Calculated properties

As measured, unstrained ZnGeAs2 (I-42d) has a volume of 22.40 Å³/atom (diffraction).
Q: What does CHGNet 0.3.0 (machine-learned potential) give for chalcopyrite ZnGeAs2 (I-42d) (-1% uniaxial deformation along [001])?
A: The volume is 23.8 Å3/atom.

Q: What does SevenNet-0 (machine-learned potential) give for MgLi2 (Fd-3m) (+2% (001) biaxial strain)?
A: The minimum optical phonon frequency ω_min at the Γ point (imaginary modes negative) is -48.08 cm⁻¹.

Q: What does PBEsol give for TlSbGe2N4 (I-4)?
A: The theoretical density is 7.533 g/cm^3, the mean nearest-neighbour distance is 2.022 Å, the cell parameter a is 5.316 Å, the lattice constant c is 8.228 Å and the mean bond length between the Sb site and its 4 nearest neighbours is 2.424 Å.

Task: estimate the PBE result for FeNiCu3Al5 (Cm).
Answer: volume 14.3 Å3/atom